Simulation summary

Within DFT-PBE, the (1 0 0) surface plane of Ni₂GaAs (Pmn2₁, #31) (3.4 Å film) is found to have a WF of 4.51 eV. The (110) surface of RuAl2 (I4/mmm) (8.9 Å film) was studied in DFT-r2SCAN, where its WF equals 4.46 eV. A (110)-oriented film of NiAl (nickel monoaluminide) (about 8 Å thick, with Mn for the outermost Al) was studied in DFT-PBEsol, where its WF equals 4.78 eV. In experiments on PtSn4 (orthorhombic PtSn4, Ccce), the work function is 4.7 eV (film, (010) face, photoemission secondary electron cut-off). Within DFT-PBEsol, the (001) surface of PtSn4 (Ccce) (6.4 Å film) is found to have a WF of 4.24 eV. Within DFT-PBEsol, the (1 1 0) surface plane of BaCaSi₄ (C222₁, #20) (13.0 Å film) is found to have a WF of 2.76 eV. The (100) surface of D022 TiAl3 (I4/mmm) (5.7 Å film) was studied in DFT (LDA), where its WF equals 4.22 eV. Experiment gives Li (phase not stated) a work function of 2.9 eV (polycrystal, not well substantiated, field emission). Within DFT-PBE, the (0 0 1) surface plane of fcc lithium metal (4.3 Å film) is found to have a WF of 3.31 eV. Within DFT-PBE, the (1 0 0) surface plane of FeB-type titanium monosilicide (Pnma, #62) (6.5 Å film) is found to have a WF of 2.94 eV. In experiments on Pt (Fm-3m), the work function is 5.65 eV (thermionic). The (0 0 1) surface plane of Pt (platinum) (13.9 Å film) was studied in rVV10, where its WF equals 5.93 eV. The (110) surface of TiNbRu2 (P4/mmm) (8.7 Å film) was studied in DFT-PBE, where its WF equals 4.44 eV. A sheet of PtTe (R-3m) (1 layer) was studied in r2SCAN+D3(BJ), where its WF equals 4.72 eV. The (110) surface of Heusler Co2MnSi (Fm-3m) (5.8 Å film) was studied in DFT (LDA), where its WF equals 5.07 eV. Within DFT-PBEsol, the (11-20) surface of RuCoCu2 (P3m1) (7.7 Å film) is found to have a WF of 4.53 eV. Measurements on the (001) surface of Au (Fm-3m) find a work function of 5.47 eV (fcc, single crystal, (001) face). Within rSCAN, the (0 0 1) surface plane of Au (gold) (10.2 Å film) is found to have a WF of 5.08 eV. Within DFT-PBE, the (11-20) surface plane of Sc₃AlN₄ (R-3m, #166) (4.7 Å film) is found to have a WF of 3.34 eV. The (0 0 1) surface plane of Co₃Al₄ (C2/m, #12) (9.0 Å film) was studied in DFT-PBE, where its WF equals 3.96 eV. Within DFT (LDA), the (1 0 0) surface plane of VCo₃ (I4/mmm, #139) (6.9 Å film) (remark: doubtful) is found to have a WF of 4.44 eV. Experiment gives In (I4/mmm) a work function of 4.2 eV (clean surface in vacuum). Within DFT-r2SCAN, the (0 0 1) surface plane of bct indium (9.1 Å film) is found to have a WF of 4.04 eV. The (0 0 1) surface plane of C49 hafnium digermanide (5.6 Å film) was studied in vdW-DF, where its WF equals 4.07 eV. A free-standing 2D crystal of NbMoSe₄ (Cm, #8) (1 layer) was studied in r2SCAN+rVV10, where its WF equals 5.68 eV. In the lab, the (110) surface of K (Im-3m) shows a work function of 2.39 eV (single crystal, (110) face). The (1 1 0) surface plane of body-centered cubic potassium (3.7 Å film) was studied in DFT-PBEsol (remark: doubtful: the k-mesh, or the interpolation on it, may be too coarse), where its WF equals 2.48 eV. The (11-20) surface plane of Si₂CGe (P3m1, #156) (5.2 Å film) was studied in PBE+D3(BJ), where its WF equals 5.07 eV. Within PBE+D3(BJ), the (1 0 1) surface plane of Na₂Zn (I4/mcm, #140) (11.2 Å film) is found to have a WF of 2.83 eV. The (1 1 0) surface plane of VMn₂Si (Fm-3m, #225) (5.9 Å film) was studied in DFT-PBE (remark: doubtful), where its WF equals 4.47 eV. The (1 0 0) surface plane of Nb₂Mo₃ (C2/m, #12) (13.0 Å film) was studied in r2SCAN+SOC, where its WF equals 4.00 eV. The (11-20) surface plane of ThPd₂H₂ (P6/mmm, #191) (6.9 Å film) was studied in DFT-PBEsol, where its WF equals 3.75 eV. Within DFT-PBE, the (010) surface of PtPdMg2 (C2/m) (7.5 Å film) is found to have a WF of 3.70 eV. Within DFT (LDA), the (1 0 0) surface plane of Ti₂SiGe (Pmn2₁, #31) (7.3 Å film) is found to have a WF of 4.20 eV. Within DFT (LDA), a free-standing 2D crystal of VSSe (P6₃mc, #186) (3 layers) (remark: doubtful) is found to have a WF of 5.58 eV. Within DFT-r2SCAN, the (11-20) surface plane of NiCoO₂ (R-3m, #166) (4.2 Å film) is found to have a WF of 4.66 eV. Within DFT-PBE, the (1 1 0) surface plane of Ti₂GaAl (Pmmm, #47) (11.6 Å film) is found to have a WF of 4.27 eV. The (0 0 1) surface plane of B1 indium nitride (14.0 Å film) was studied in optB88-vdW (remark: doubtful), where its WF equals 4.43 eV.